First-principles data

ZrCrMo4N6 (zirconium chromium molybdenum nitride) (space group P3m1) by LDA → magnetization M 0.10 μB per atom
Fe3CoPt3 (space group Cm) by r2SCAN → magnetization M 1.70 μB per atom
Fe-Pt compound Fe2Pt3 (space group R-3m), ferromagnetic by PW91 → magnetization M 1.13 μB per atom
Fe-Co-Pt-Ni compound Fe2CoPtNi4 (space group Pmmm) by LAK → magnetization M 1.42 μB per atom
IrRuCl6 (iridium ruthenium chloride), isolated sheet, uniaxial Δa/a_0 = +2%, with a the shortest lattice vector by LDA (VWN) → magnetization M 0.12 μB per atom
Sr2MnGa3O8 (space group P21) by PBE+U → magnetization M 0.29 μB per atom
B2 CoFe, -3% strain applied along the [110] axis by PBE → magnetization M 2.24 μB per atom [experiment: unstrained CoFe (ordered CsCl type, Pm-3m): saturation moment per atom 2.5 μB (298 K, atomically ordered, approximate value)]
LaNiGa (space group P21/c) by PBE → magnetization M 0.00 μB per atom
MnCo2Ge (space group Fm-3m) by PW91 → magnetization M 1.25 μB per atom [experiment: saturation moment per atom 1.27 μB (low temperature compared to Tc, SQUID magnetometry)]
V3MoO6 (vanadium molybdenum oxide) (space group R3) by PBEsol → magnetization M 0.31 μB per atom
LaAgV2O6 (space group P4/mmm), at 2 GPa by PBE → magnetization M 0.19 μB per atom
Li2MnF6 (lithium manganese fluoride) (space group P-31c), ↑↓↑↓ spin stacking of (0001) planes by PBE → magnetization M 0.00 μB per atom
CuZnO2 (space group R-3m) by PBE → magnetization M 0.25 μB per atom
OsMnO4 (osmium manganese oxide) (space group Cmmm) by rSCAN (remark: doubtful) → magnetization M 0.28 μB per atom
V3Mn3Sn2 (space group P-6m2), +1.6% biaxial strain in the (0001) plane by PBEsol → magnetization M 0.33 μB per atom
Rb2MnTe2 (space group Ibam) by PBEsol+U → magnetization M 1.00 μB per atom
ZnMn2S4 (zinc manganese sulfide) (space group Fd-3m) by PBE → magnetization M 1.13 μB per atom
La2Mn2O3Se2 (space group I4/mmm), -2% uniaxial strain along [100] by PBEsol → magnetization M 0.00 μB per atom
Mn-Fe-Ni compound MnFe2Ni9 (space group Cmmm) by LDA → magnetization M 1.16 μB per atom
Sr2FeNbO6 (strontium iron niobium oxide) (space group P4/mmm), biaxially strained by +1.5% in the (110) plane by r2SCAN → magnetization M 0.47 μB per atom
NbMo2ReS8 (niobium molybdenum rhenium sulfide) (space group P3m1), biaxially strained by -1.5% in the (0001) plane by r²SCAN+rVV10 → magnetization M 0.05 μB per atom
GdAgPb (space group P63/mmc) by PBE → magnetization M 2.44 μB per atom
tetrataenite (FeNi), -2% strain applied along the [110] axis by PBE → magnetization M 1.56 μB per atom [experiment: unstrained Fe0.5Ni0.5 (alloy, Fm-3m): saturation moment per atom 1.69 μB (experimental value quoted from Swartzendruber et al.)]
rutile MnO2, biaxially strained by +2.4% in the (001) plane by r2SCAN → magnetization M 0.00 μB per atom
Ag6MnO4 (silver manganese oxide) (space group P42/nmc) by r2SCAN → magnetization M 0.00 μB per atom
V3CrO8 (vanadium chromium oxide) (space group Cmmm), biaxially strained by +1% in the (001) plane by revPBE → magnetization M 0.42 μB per atom
VPbSSe3 (space group P3m1) by r²SCAN+rVV10 → magnetization M 0.19 μB per atom
Pb7Bi2VO12 (lead bismuth vanadium oxide) (space group C2) by PBE+U → magnetization M 0.04 μB per atom
Mn-Fe-Ni compound MnFe3Ni12 (space group P4/mmm) by PBE → magnetization M 1.20 μB per atom
Pt-Mn compound PtMn2 (space group Immm) by PBE (remark: not the ground state) → magnetization M 2.61 μB per atom
Co-Mo compound CoMo (space group Pm-3m), at the lattice parameters of WMo by PBE → magnetization M 1.17 μB per atom
Mn2PBr (space group Cm), -2% strain applied along the [100] axis by r2SCAN → magnetization M 0.00 μB per atom